{"formula": "Al₂IrPt₂", "sg": "P-3m1, No. 164", "case": "pressure: 5 GPa", "xc": "HSE06", "volume [Å³ per atom]": 14.7}
{"formula": "La2CuSi", "sg": "Amm2", "xc": "r²SCAN", "volume [Å³ per atom]": 25.5}
{"formula": "Mg₂NiRh", "sg": "P4/mmm, No. 123", "xc": "MACE-MPA-0 (machine-learned potential)", "volume [Å³ per atom]": 14.8}
{"formula": "Zr2AgAl3", "sg": "R-3m", "xc": "r²SCAN", "volume [Å³ per atom]": 17.8}
{"formula": "AuMgPdPt", "sg": "Pmmm, No. 47", "xc": "rMS-RPBEl", "volume [Å³ per atom]": 15.6}
{"formula": "4H-elemental silver", "case": "+2.4% uniaxial deformation along [11-20]", "xc": "LDA", "volume [Å³ per atom]": 16.2, "expt.": "unstrained Ag (P63/mmc): volume = 18.04 Å³/atom (diffraction)"}
{"formula": "Ag₄Al₂ScTi", "sg": "P4/mmm, No. 123", "xc": "optB88-vdW", "volume [Å³ per atom]": 17.2}
{"formula": "Ge₃Pb₃Si₂", "sg": "Pmm2, No. 25", "xc": "optPBE-vdW", "volume [Å³ per atom]": 30.1}
{"formula": "Cl₄SeW", "sg": "P-1, No. 2", "xc": "r²SCAN+D3(BJ)", "volume [Å³ per atom]": 26.6}
{"formula": "CdS₂Zn", "sg": "R3m, No. 160", "xc": "r²SCAN", "volume [Å³ per atom]": 22.4}
{"formula": "B₈CaMgNb₂", "sg": "Immm, No. 71", "xc": "PBEsol", "volume [Å³ per atom]": 9.8}
{"formula": "CsIrO₆Rb₂", "sg": "Fm-3m, No. 225", "xc": "vdW-DF-cx", "volume [Å³ per atom]": 20.1}